formula	space group	functional	result	experiment
Ta2AlC MAX phase	P63/mmc	RPBE	cell length a 3.107 Å; length of lattice vector c 14.039 Å	a = 3.07, c = 13.8 Å (MAX phase)
trigonal Bi2Cs3I6Cl3	P-3m1, No. 164	r2SCAN+rVV10	atomic volume 41.7 Å³/atom	-
η-Sn4Au	Ccce, No. 68	HSE06	atomic volume 25.4 Å³/atom	Sn4Au (Aea2): volume = 24.84 Å³/atom (diffraction)
Ta3N5	Cmcm	vdW-DF2	cell length a 3.934 Å; length of lattice vector b 10.502 Å; length of lattice vector c 10.559 Å	a = 3.893, b = 10.264, c = 10.264 Å (diffraction, on the paper's own axes)
orthorhombic Nd2Te3	Pnma, No. 62	revPBE+D3	cell length a 12.194 Å; length of lattice vector b 4.347 Å; length of lattice vector c 11.756 Å	a = 12.186, b = 4.387, c = 11.869 Å (153 K, diffraction, on the paper's own axes)
Na7Co2O6	C2/c	HSEsol	atomic volume 13.9 Å³/atom	volume = 14.47 Å³/atom (diffraction)
Mo2N	I41/amd	optB88-vdW	cell length a 4.262 Å; length of lattice vector c 8.018 Å	a = 4.204 Å (β, tetragonal)
tetragonal MoSrO4	-	PBE	theoretical band gap 3.71 eV	-